Computed values

When NaYTe4 (P4/nbm) is calculated with DFT-r2SCAN, the formation energy is -1.02 eV/atom.
We ran GW (G₀W₀@r2SCAN) on PbZn$_{16}$Ti$_{7}$O$_{32}$ (C2/m, no. 12) (start: r²SCAN) and found that its calculated band gap is 3.68 eV.
When a dilute solid solution of copper in Zr$_{4}$C$_{3}$ (C2/m, no. 12) is calculated with DFT-r2SCAN, the heat of solution of Cu is 0.92 eV, the heat of solution of Cu at saturation is 1.09 eV, the change of volume by one atom of Cu is 12.0 Å³ and the excess of the heat at saturation over that from the element is 0.16 eV.
When Ag$_{8}$Hg$_{4}$Ge$_{3}$TaTe$_{8}$S$_{8}$ (C2, no. 5) is calculated with r2SCAN+rVV10, the density is 6.47 g/cm³, the energy above competing phases is 110 meV/atom, the cohesive energy is 3.11 eV/atom and the states at Fermi level is 0.10 per eV per atom.
We ran optB86b-vdW on Na$_{2}$TiP$_{2}$ (Ibam, no. 72) and found that its volume is 23.5 Å³/atom.
We ran r2SCAN+rVV10 on ScSe2S (Cmcm) and found that its formation energy is -1.24 eV/atom.
When CdBeS$_{2}$ (Pna2$_{1}$, no. 33) is calculated with evGW0 from r2SCAN, the least direct gap by evGW0 is 4.19 eV.
We ran r2SCAN+rVV10 on PF$_{5}$ (P6$_{3}$/mmc, no. 194) and found that its depth of the self-trapped hole's level is 5.67 eV and its hole self-trapping energy is 1.921 eV.
When ScInSe$_{2}$ (R-3m, no. 166) is calculated with r2SCAN+rVV10, the formation energy is -1.36 eV/atom.
We ran DFT-r2SCAN on Th$_{3}$Ni$_{4}$Ge$_{4}$ (Immm, no. 71) and found that its shear modulus is 56 GPa and its Young's modulus is 148 GPa.
When CdIn$_{4}$As$_{4}$Se (R3m, no. 160) is calculated with r2SCAN+rVV10, the shear modulus is 25 GPa and the Young's modulus is 67 GPa.
We ran r2SCAN+rVV10 on a (0001)-oriented rhombohedral Bi$_{2}$Se$_{3}$ surface and found that its semilocal electron affinity is 5.15 eV and its semilocal ionisation energy is 5.64 eV.
When a (010)-oriented Mn$_{5}$Fe$_{2}$ surface (C2/c, no. 15) is calculated with DFT-r2SCAN, the adsorption energy of O by r2SCAN is -1.50 eV, the adsorption energy of N by r2SCAN is -1.38 eV and the adsorption energy of N less that of O by r2SCAN is 0.124 eV.
When a (102)-oriented Rb$_{2}$CrO$_{4}$ surface (Pnma, no. 62) (spin polarization neglected) is calculated with r2SCAN+rVV10, the surface energy is 0.38 J/m2.
We ran DFT-r2SCAN on the neutral Mg vacancy in Ca$_{4}$MgAu (F-43m, no. 216) (under magnesium-rich conditions) and found that its formation energy is 1.02 eV.
We ran DFT-r2SCAN on a (20-21)-oriented SrNi$_{2}$Al$_{9}$ surface (P6/mmm, no. 191) (spin polarization neglected) and found that its work function is 4.09 eV.
We ran DFT-r2SCAN on LaZnGeO (P4/nmm, no. 129) and found that its formation energy is -1.75 eV/atom.
We ran r2SCAN+rVV10 on a (010)-oriented In$_{5}$As$_{3}$Se$_{3}$ surface (Cm, no. 8) and found that its ionization potential is 5.76 eV.
When CdGa2Se4 (I-4) is measured, the band gap is 2.43 eV (single crystal, photoelectric measurements). We ran HSEsol on defect chalcopyrite CdGa$_{2}$Se$_{4}$ and found that its calculated band gap is 2.37 eV.
When Mn$_{6}$Ga$_{2}$N (Fm-3m, no. 225) is calculated with DFT-r2SCAN, the formation energy is -0.30 eV/atom.
When CaCdW$_{2}$O$_{8}$ (I-4, no. 82) is calculated with DFT-r2SCAN, the shear modulus is 31 GPa and the Young's modulus is 84 GPa.
When ThNi3Si2 (C2/m) is calculated with DFT-r2SCAN, the volume is 14.8 Å³/atom.
When Y$_{2}$GaP (Cmcm, no. 63) is calculated with DFT-HSE06, the formation energy is -1.28 eV/atom.
We ran PBEsol ΔSCF, scaled to measurement on Gd$_{3}$AlO$_{6}$ (Cmc2$_{1}$, no. 36) and found that its estimated energy of Ce³⁺'s lowest 4f-5d absorption is 3.08 eV.